hybrid DFT (HSE06) predicts that PdSiS (#29) has a computed smallest direct gap of 1.379 eV and a hole mass (harmonic mean over directions) of 0.384 m_e.
DFT (r2SCAN) gives Al3GaO4 (C2) (+2% biaxial strain in the (001) plane, other dimensions held) an onset of strong absorption (10 per μm) of 3.068 eV, a reflectance at 589 nm of 13.58 %, a refractive index at 589 nm of 2.167, an extinction coefficient at 589 nm of 0.000, a refractive index at 193 nm of 1.919 and an extinction coefficient at 193 nm of 0.725.
hybrid DFT (HSE06) gives chalcopyrite silver aluminum telluride (under biaxial strain of +3% in the (100) plane, other dimensions fixed) a computed smallest direct gap of 1.852 eV, a hole mass (harmonic mean over directions) of 0.350 m_e, an energy relative to the unstrained cell of 16.04 meV/atom and a mean in-plane stress, positive in tension of 2.568 GPa. As measured, unstrained AgAlTe2 (I-42d) has a band gap of 2.35 eV.
hybrid DFT (HSE06) predicts that CdZn2SeTe2 (#156) (-0.75% [11-20] uniaxial strain) has a computed smallest direct gap of 0.984 eV, an energy relative to the unstrained cell of -0.118 meV/atom and a uniaxial stress, positive in tension of -0.415 GPa.